Calculated properties

BaAl2O4 (space group P6322); r²SCAN; high-frequency dielectric constant ε∞ (r2SCAN): 2.86
Sr2Sn (space group #62); r²SCAN; high-frequency dielectric constant ε∞ (r2SCAN): 13.40
Cu3PS4 (space group #31); r²SCAN; high-frequency dielectric constant ε∞ (r2SCAN): 8.63
Cu2MgSiTe2S2 (space group #5); r²SCAN; high-frequency dielectric constant ε∞ (r2SCAN): 7.68
Ca2HgZn2Se5 (space group #119); r²SCAN; high-frequency dielectric constant ε∞ (r2SCAN): 5.75
Ba3Si4P6 (space group P21/m); r²SCAN; high-frequency dielectric constant ε∞ (r2SCAN): 8.60
alpha-Bi2O3 (space group #14); r²SCAN; high-frequency dielectric constant ε∞ (r2SCAN): 5.92
SrSmAlO4 (space group I4mm); r²SCAN; high-frequency dielectric constant ε∞ (r2SCAN): 3.92
Cu2GaAlSe4 (space group #82); r²SCAN; high-frequency dielectric constant ε∞ (r2SCAN): 8.09 [observed: CuAl0.5Ga0.5Se2 (alloy, I-42d): electronic permittivity 5.44 (single crystal, along c, from reflectivity at 3000-4000 cm-1, infrared reflectivity)]
Zn2SnS4 (space group #121); r²SCAN; high-frequency dielectric constant ε∞ (r2SCAN): 5.66
BaAg2SiS4 (space group #23); r²SCAN; high-frequency dielectric constant ε∞ (r2SCAN): 5.62
double perovskite Ba2InNbO6; r²SCAN; high-frequency dielectric constant ε∞ (r2SCAN): 4.53
O3-NaScO2 (space group #166); r²SCAN; high-frequency dielectric constant ε∞ (r2SCAN): 3.56
KLiSi2O5 (space group #4); r²SCAN; high-frequency dielectric constant ε∞ (r2SCAN): 2.40
Ba2SnS4 (space group #14); r²SCAN; high-frequency dielectric constant ε∞ (r2SCAN): 4.95
RbAgO2 (space group #63); r²SCAN; high-frequency dielectric constant ε∞ (r2SCAN): 3.79
Rb3ScV2O8 (space group #164); r²SCAN; high-frequency dielectric constant ε∞ (r2SCAN): 3.39
Al2Ge2O7 (space group #15); r²SCAN; high-frequency dielectric constant ε∞ (r2SCAN): 2.97
CdAlSbTe (space group #31); r²SCAN; high-frequency dielectric constant ε∞ (r2SCAN): 8.90
Bi2O2Se (space group #139); r²SCAN; high-frequency dielectric constant ε∞ (r2SCAN): 10.90 [observed: electronic permittivity 13.3 (single crystal, in the basal plane, infrared reflectivity fit)]
tetragonal zircon BiVO4 (space group #141); r²SCAN; high-frequency dielectric constant ε∞ (r2SCAN): 5.33
Mg5ZnO6 (space group #12); r²SCAN; high-frequency dielectric constant ε∞ (r2SCAN): 3.23
Tl2HfSe3 (space group P21/m); r²SCAN; high-frequency dielectric constant ε∞ (r2SCAN): 9.29
RbNa2Ag3P2 (space group #166); r²SCAN; high-frequency dielectric constant ε∞ (r2SCAN): 9.00
Ag2CdSnTe4 (space group #121); r²SCAN; high-frequency dielectric constant ε∞ (r2SCAN): 12.16
Ca2CdSb2 (space group #62); r²SCAN; high-frequency dielectric constant ε∞ (r2SCAN): 10.75
Cd2AuAlS4 (space group #121); r²SCAN; high-frequency dielectric constant ε∞ (r2SCAN): 6.12
In3GaAl8P12 (space group #1); r²SCAN; high-frequency dielectric constant ε∞ (r2SCAN): 8.01
Mg2HgSe3 (space group I-4m2); r²SCAN; high-frequency dielectric constant ε∞ (r2SCAN): 5.70
K2ZnSe2 (space group #72); r²SCAN; high-frequency dielectric constant ε∞ (r2SCAN): 3.96
Zn2GeSiN4 (space group #4); r²SCAN; high-frequency dielectric constant ε∞ (r2SCAN): 5.11
Cu2Ga2Te3Se (space group #5); r²SCAN; high-frequency dielectric constant ε∞ (r2SCAN): 11.16